Crystal & Space group & System & Method & Result \\
\hline
Pd$_4$Pt$_4$Bi & #139 & - & r2SCAN & V/N 16.0 A^3/atom \\
Zn$_2$Pt$_3$O$_8$ & #212 & (110) facet & r2SCAN & ionisation energy 6.31 eV \\
NaSr$_7$Ir$_4$Nb$_4$O$_{24}$ & #146 & (10$\bar{1}$1) facet & r2SCAN & surface energy γ 1.32 J/m² \\
HfW7 & Im-3m & - & PBEsol & shear modulus μ 133 GPa; Young's modulus 345 GPa \\
ScBr2 & P63/mmc & - & r²SCAN+D4 & V/N 26.4 A^3/atom \\
Ca4Ga4Al2O12(O2) & C2 & - & derived from HSE06, and from the study of self-trapping (r²SCAN, with the carrier's self-interaction removed), with any spin-orbit correction & calculated band gap (including any spin-orbit correction) minus the self-trapped hole level depth 1.58 eV \\
Cs$_3$CaMgZnAs$_3$ & #39 & - & HSE06+D3 & magnetic moment per atom 0.00 Bohr magnetons per atom \\
MgCu2-type HfMo$_2$ & - & (100) facet & r2SCAN & surface energy γ 3.05 J/m² \\
Ba$_3$Hf$_2$O$_7$ & #139 & - & an estimate of Ce³⁺'s light (r²SCAN+U ΔSCF and a learned potential's force constants) & estimated Stokes shift of the Ce³⁺ emission 0.33 eV; est. emission FWHM per band (Ce³⁺ doublet, 300 K) 233 meV \\
CsAgTe & Pmma & - & r2SCAN & heat of formation -0.76 eV atom⁻¹ \\
CaMnSi & #129 & - & r2SCAN & magnetic moment per atom 0.00 Bohr magnetons per atom \\
Si$_2$O$_3$ & #155 & - & r²SCAN+rVV10 & heat of formation -2.60 eV atom⁻¹ \\
Ta2TcB2 & Pmmn & (001) surface & r2SCAN & r²SCAN adsorption energy E$_{ads}$ of molecularly adsorbed N$_2$ -1.85 eV \\
CaGa$_2$Te$_4$ & #66 & - & r²SCAN+rVV10 & heat of formation -0.80 eV atom⁻¹ \\
SrPbMo$_2$O$_8$ & #82 & - & r²SCAN+rVV10 & heat of formation -2.40 eV atom⁻¹ \\
Cr$_5$Si & #65 & - & PBEsol & heat of formation -0.20 eV atom⁻¹ \\